DFT results

Crystal & Space group & System & expt. & Theory & Calculated smallest direct gap [eV] \\
\hline
stishovite (SiO2) & P42/mnm & at 2 GPa & SiO2 (P42/mnm) at ambient pressure: optical gap = 8.75 eV (single crystal, 290 K, optical absorption threshold) & PBE+D3 & 5.521 \\
silver(I) perrhenate (AgReO$_4$) & I4$_1$/a & - & - & GLLB-SC & 3.873 \\
cesium lead tribromide (CsPbBr$_3$) & Amm2 & -1.2% uniaxial strain along [010] & - & GGA-PBEsol & 1.620 \\
W2Mo2Se7Te & P3m1 & -4.5% biaxial strain in the (0001) plane & - & HSE06@PBE & 1.393 \\